Simulation summary

We ran BEEF-vdW on a (110)-oriented Pd4Cu5 surface (I4/mmm, No. 139) (thickness t = 17.0 Å) and found that its theoretical band gap Eg is 0.0 eV. We ran HSEsol+SOC on a (10-10)-oriented Sc6RuP2 surface (P-62m, No. 189) (thickness t = 12.4 Å) and found that its theoretical band gap Eg is 0.0 eV. We ran HISS on a (010)-oriented Cs2PbSbH surface (P2_1/m, No. 11) (thickness t = 9.3 Å) and found that its theoretical band gap Eg is 0.4 eV. When ZrTaNbN (P4/nmm) is calculated with PBEsol+DMFT, the theoretical band gap Eg is 0.0 eV. When a (110)-oriented Hf2RuRh surface (Fm-3m, No. 225) (thickness t = 9.1 Å) is calculated with LDA, the theoretical band gap Eg is 0.0 eV. We ran HSE06 on the (110) surface of Rb2LiAlH6 (Fm-3m) (11.3 Å film) and found that its theoretical band gap Eg is 3.2 eV. When a (001)-oriented film of YAl (film thickness ~11 Å) is calculated with PBEsol, the theoretical band gap Eg is 0.0 eV. When a (11-20)-oriented V2AlN surface (R-3m, No. 166) (thickness t = 8.6 Å) is calculated with HSE06, the theoretical band gap Eg is 0.0 eV. We ran PBEsol+SOC on a (001)-oriented UTcC2 surface (Pnma, No. 62) (thickness t = 16.4 Å) and found that its theoretical band gap Eg is 0.0 eV. We ran LDA on the (10-10) surface of Mg3CuAl3Ge2 (P-62m) (11.6 Å film) and found that its theoretical band gap Eg is 0.0 eV. We ran optB88-vdW on BaPtGa3 (I4mm, No. 107) and found that its theoretical band gap Eg is 0.0 eV. When Zr4Fe2As3 (Amm2) is calculated with HSE06, the theoretical band gap Eg is 0.0 eV. We ran r²SCAN+SOC on the (010) surface of RuPtO4 (P21/c) (4.5 Å film) and found that its theoretical band gap Eg is 0.0 eV. When Pt3Zn2O8 (C2/m, No. 12) is calculated with r2SCAN, the theoretical band gap Eg is 1.4 eV. When Be2Zn2CdSSe4 (Imm2, No. 44) is calculated with HSE06, the theoretical band gap Eg is 3.0 eV. We ran PBEsol on a (001)-oriented MnGa12 surface (Im-3, No. 204) (thickness t = 11.2 Å) and found that its theoretical band gap Eg is 0.0 eV. When InGa4AlN6 (P3, No. 143) is calculated with r²SCANh, the theoretical band gap Eg is 2.9 eV. We ran r2SCAN on a (110)-oriented Mg2Au3Bi surface (P4/mmm, No. 123) (thickness t = 7.1 Å) and found that its theoretical band gap Eg is 0.0 eV. We ran PBEsol on BaO3 (Aea2, No. 41) and found that its theoretical band gap Eg is 2.3 eV. When ScRu4Sn6 (I-42m, No. 121) is calculated with HSE06, the theoretical band gap Eg is 0.0 eV. We ran rev-vdW-DF2 on an ultrathin sheet of Janus SnSSe (P3m1, No. 156) (N = 2 layers) and found that its theoretical band gap Eg is 0.7 eV. In the lab, SnSSe (alloy, P-3m1) shows a band gap of 1.59 eV (nanostructure, diffuse reflectance). We ran PBEsol+DMFT on the (110) surface of MnSn4Te5 (I4) (13.8 Å film) (remark: not the ground state) and found that its theoretical band gap Eg is 0.9 eV. We ran LDA on a (100)-oriented RuRh2Pt6 surface (C2/m, No. 12) (thickness t = 8.2 Å) and found that its theoretical band gap Eg is 0.0 eV. We ran HSE06 on the (110) surface of K2MnHgCl6 (P-1) (3.6 Å film) (remark: not the ground state; doubtful: the cells may differ in a second way, such as a distortion that only some of them made, so their differences needn't come from the stated change) and found that its theoretical band gap Eg is 3.1 eV.